Simulation summary

K₂PdBrF₃ (space group Amm2, No. 38) by r2SCAN+rVV10 → volume 19 Å³ per atom
silver technetium fluoride AgTcF₇ (space group C2/c, No. 15) by r2SCAN+rVV10 → volume 16 Å³ per atom
chromium vanadium selenide Cr₂V₃Se₆ (space group R3, No. 146) by r²SCAN → volume 19 Å³ per atom
lutetium uranium oxide LuUO₄ (space group Fddd, No. 70) by r²SCAN → volume 13 Å³ per atom
KBi(SO₄)₂ (space group R32, No. 155) by HSE06 → volume 16 Å³ per atom
iron tin nitride Fe₇SnN₂ (space group P4/mmm, No. 123) by PBE → volume 11 Å³ per atom
BiBO₃ (space group R3m, No. 160) by r²SCAN → volume 12 Å³ per atom [experiment: BiBO3 (P21/c): volume 13.07 Å³/atom (diffraction)]
Li2SiF6 (space group P312) by r2SCAN0 → volume 10 Å³ per atom